First-principles data

GGA-PBEsol predicts that KLaSi2O6 (Fm-3m) has a formation energy of -2.73 eV/atom.

SevenNet-l3i5+D3(BJ) (machine-learned potential) predicts that hexagonal CsAcS2 (P6_3/mmc, hexagonal) has a volume of 33.3 Å³/atom.

r²SCAN gives orthorhombic Ag2CdSiS2Se2 (Fmm2, orthorhombic) a theoretical smallest direct gap of 1.107 eV.

r²SCAN gives cubic gallium tantalate (F-43m, cubic) a formation energy of -2.53 eV/atom.

GGA-PBEsol predicts that orthorhombic manganese selenide (Cmc2_1, orthorhombic) has a density of 4.817 g/cm³, a mean distance to the nearest neighbour of 2.457 Å, a lattice constant a of 4.053 Å, a lattice constant b of 6.834 Å, a lattice constant c of 6.666 Å and a mean distance from the Se site to its 4 nearest neighbours of 2.466 Å. Experimentally, MnSe (Fm-3m) has a density of 5.55 g/cm³ (288 K).

r²SCAN gives tetragonal CaAgPtGe2 (I-4m2, tetragonal) a formation energy of -0.53 eV/atom.

DFT-LDA gives trigonal Mg2HgZn5Se8 (P3m1, trigonal) (remark: doubtful: it includes the strain energy of another functional's geometry) a formation energy of -0.71 eV/atom.

GGA-PBEsol predicts that TiPdGe (P-62m) (+1% uniaxial strain along [11-20]) has a volume of 15.3 Å³/atom. Measurements on unstrained TiPdGe (P-62m) find a volume of 15.52 Å³/atom (293 K, diffraction).